Zn₂SnPbSe₄ [R3m]
functional: PBEsol
cell volume per atom: 22.5 A^3/atom

AgAs₂BiSe₆, freestanding sheet, on the lattice of AgP2BiSe6
functional: AM05
computed direct gap Eg,dir: 0.565 eV

NbScO₄ [Cmmm], -0.8% uniaxial strain along [100]
functional: WC
computed direct gap Eg,dir: 2.273 eV
observed: unstrained NbScO4 (monoclinic wolframite-type, P2/c): band gap = 4.8 eV (powder, UV-vis diffuse reflectance)

Sr2CrTaO6 [P4/mbm], spins alternating (100) planes
functional: PBEsol
net magnetic moment μ: 0.00 μ_B/atom

CoFeHf₂ [P4/mmm]
functional: MACE-MPA-0 (machine-learned potential)
ΔHf: -0.36 eV per atom

HfTiAg [P4/nmm]
functional: PBEsol
average DOS within approximately ±0.2 eV of the Fermi level: 1.022 states/eV per atom
ΔE (vs. I4mm phase): 80.34 meV per atom

Ni₃Co [P4/nmm]
functional: PBEsol
shear sound speed (polycrystalline): 3.453 km/s
Debye temperature derived from elastic moduli: 526.0 K

Mn₂MgB₂ [I4/mmm]
functional: PBEsol+SOC
net magnetic moment μ: 0.18 μ_B/atom

CoPuC₂ [Amm2]
functional: PBEsol
cell volume per atom: 11.7 A^3/atom

MoTaTi₂C₃ [P1]
functional: WC
average DOS within approximately ±0.4 eV of the Fermi level: 0.413 states/eV per atom

ZnAu₂PdY₄ [R3̄m]
functional: r2SCAN
lattice parameter a: 5.034 Å
c-axis length: 24.65 Å
D_calc: 8.483 g/cc
mean nearest-neighbour (NN) spacing: 3.039 Å
minimum distance from Pd to its nearest neighbors: 3.012 Å
first-shell Pd bond distance (max.): 3.066 Å

SnLi₈ [I4/mmm]
functional: r2SCAN
average DOS within approximately ±0.2 eV of the Fermi level: 0.331 states/eV per atom

SnSr₆SiNF [F4̄3m]
functional: PBEsol
ΔHf: -1.11 eV per atom

CoCrCl6 [R-3]
functional: PBEsol+SOC
average DOS within approximately ±0.2 eV of the Fermi level: 0.764 states/eV per atom
largest on-site spin moment: 2.506 μ_B
largest orbital moment magnitude on any atom: 0.162 μ_B

Zn₃Hg₂MgTe₆ [Pmm2], at 2 GPa
functional: PBEsol
computed band gap: 0.62 eV

MoWS₃Se, freestanding sheet
functional: PET-OMat-S (machine-learned potential)
lowest zone-centre optic mode frequency (negative when imaginary): 122.7 cm⁻¹

WNi7 [P-6m2]
functional: HSE06
remark: doubtful: a missing or small moment may come from starting with too little spin, or none
bulk modulus B: 240 GPa

LuGeTeO6 [P312]
functional: PBEsol
cell volume per atom: 12.2 A^3/atom

HfSnMnN [Cmcm]
functional: LDA
average DOS within approximately ±0.2 eV of the Fermi level: 0.863 states/eV per atom

Zn₂Cd₂MgO₅ [C2]
functional: HSE06
median of the energy distribution of optical transitions: 8.293 eV

Pb5Ge2Sn3 [Imm2], +2% biaxial strain in the (010) plane
functional: PET-MAD-S 1.6 (machine-learned potential)
cell volume per atom: 36.6 A^3/atom

ordered Hf₁.₅Ti₀.₅N [Amm2], +1% biaxial strain in the (001) plane
functional: HSEsol
computed band gap: 0.00 eV

SbBr₃ [P3̄1m]
functional: r²SCAN+rVV10
computed band gap: 2.32 eV

Ni3Ga [Fm-3m]
functional: PBEsol+DMFT
maximum dynamically screened moment of a d shell in the paramagnetic state: 0.211 μ_B
maximum short-time (τ = 0) d-shell moment: 1.019 μ_B
quasi-particle mass in units of the bare band mass: 1.622

AuPt2CoGe2 [P-6m2]
functional: LDA
ΔHf: 0.01 eV per atom

GaNiCo₂ [P4/mmm]
functional: GAM
net magnetic moment μ: 0.84 μ_B/atom

C₈H₇BrSe₂ [P1̄]
functional: r²SCAN+D3(BJ)-ATM
remark: doubtful
average ε∞: 3.928
long-wavelength refractive index n∞ averaged over polarisation directions: 1.982

IrBa₂O₄ [I4/mmm]
functional: rev-vdW-DF2
average DOS within approximately ±0.2 eV of the Fermi level: 0.550 states/eV per atom

CoCsCl₃ [P6₃/mmc], +0.75% biaxial strain in the (0001) plane
functional: LDA
net magnetic moment μ: 0.60 μ_B/atom

AuRbF₆ [R3̄]
functional: PBEsol
remark: doubtful
electron effective mass m*: 4.60 m_e

C6H12S2 [P-1]
functional: GW (G0W0@HSE06)
computed direct gap Eg,dir: 5.419 eV

PbZn₂Te₄ [I4̄2m]
functional: PET-OMAD-S (machine-learned potential)
cell volume per atom: 30.8 A^3/atom